DFT results

PET-OMat-S (machine-learned potential) run on rutile MgF2 [P42/mnm] finished: volume = 11.4 Å³ per atom [measured: volume = 10.87 Å³/atom (diffraction)]
PBE run on monoclinic Si₄GeC₃ [Cm, #8], neutral antisite silicon on the germanium sublattice, calculated in a cell of 32 atoms finished: density of states within about 0.4 eV of the Fermi level = 0.122 states/eV per atom
RPBE run on TiNbSi4 [F222], (110) surface, 8.3 Å film finished: work function = 4.01 eV
PBEsol run on tetragonal CuO [P4₂/mmc, #131] finished: volume = 10.7 Å³ per atom [measured: CuO (C2/c): volume = 9.85 Å³/atom (diffraction)]
SevenNet-0+D3(BJ) (machine-learned potential) run on LiNbO3-type LiTaO₃, neutral tantalum vacancy, 40-atom supercell, elemental reference states finished: formation energy = 17.89 eV
r2SCAN+D3(BJ) run on rhombohedral Sn₂GeSi [R3m, #160] (remark: doubtful: the gap is so narrow that the bands may be inverted) finished: mean electron effective mass = 0.02 electron masses
PBE+D3(BJ) run on rhombohedral Sb₂Se₃, 2D slab, 1-layer-thick film finished: cleavage energy = 0.42 J/m²
PET-MAD-S 1.6 (machine-learned potential) run on tetragonal Sn₃Si [P4̄m2, #115] finished: bulk modulus = 47 GPa
PBEsol run on C1b NiMnSb, (110) face, 4.2-Å-thick slab finished: density of states within about 0.2 eV of the Fermi level = 0.679 states/eV per atom, largest spin moment on one atom = 4.058 μB
SevenNet-l3i5 (machine-learned potential) run on monoclinic Ga₅AlPN₅ [Cm, #8] finished: longitudinal speed of sound in a polycrystal = 6.614 km/s, transverse speed of sound in a polycrystal = 3.599 km/s, elastic Debye temperature = 512.1 K
PBEsol run on orthorhombic Ag₂Ti₂SiGe [Pmn2₁, #31], neutral antisite titanium on the silver sublattice (next to 2 Ag, 3 Ge, 1 Si and 6 Ti), calculated in a cell of 24 atoms finished: density of states within about 0.4 eV of the Fermi level = 0.707 states/eV per atom
PBE run on tetragonal La₂Y₂ScAl₃O₁₂ [P4̄, #81] finished: hole mass (harmonic mean over directions) = 1.092 m_e
LDA run on tetragonal CsCdI₂Br [P4/mmm, #123] finished: volume = 37.2 Å³ per atom
LDA (VWN) run on HfTiS2Se2 [Pm], sheet, 2 layers (remark: doubtful) finished: density of states within about 0.2 eV of the Fermi level = 0.138 states/eV per atom
PBE run on tetragonal Re₃Ir [I4/mmm, #139], (100) face, 5.8-Å-thick slab (remark: doubtful: it includes the strain energy of another functional's geometry) finished: surface energy = 3.79 J/m²
LAK run on tetragonal AgIr [P4/mmm, #123] finished: theoretical band gap = 0.00 eV
PET-MAD-S 1.6 (machine-learned potential) run on orthorhombic TaNbP₂ [Imm2, #44] finished: shear modulus (Hill average) = 98.39 GPa, Young's modulus (Hill average) = 247.4 GPa, Poisson's ratio (Hill average) = 0.258
PET-OMAD-S (machine-learned potential) run on cubic Mg₄Te₃S [Pm3̄m, #221] finished: formation energy = -0.91 eV per atom
PET-OMat-S (machine-learned potential) run on trigonal SnPt₃S₂Se₆ [P3m1, #156], phosphorus-on-selenium substitution (site 6 of 6), site fraction 1/24 (remark: doubtful: it includes the strain energy of another functional's geometry) finished: substitution energy = 0.55 eV
PBE+D3(BJ) run on rhombohedral TiSeTe [R3m, #160], 2D slab, 1-layer-thick film finished: cleavage energy = 0.49 J/m²
r2SCAN run on monoclinic AlGaAs₂ [Cm, #8] finished: mean distance from Al to its 4 nearest neighbours = 2.455 Å
SevenNet-0 (machine-learned potential) run on trigonal Cu₃ZrZn₂ [P3̄m1, #164] finished: shear modulus (Hill average) = 29.36 GPa, Young's modulus (Hill average) = 81.52 GPa, highest zone-centre vibration of the computed cell = 223.2 cm⁻¹
PBE run on tetragonal CdSc₂Se₄ [P4̄2m, #111] finished: theoretical band gap = 1.65 eV
PBE run on trigonal AlIn₅N₆ [P31m, #157], (101̄0) face, 5.3-Å-thick slab finished: electron affinity = 4.70 eV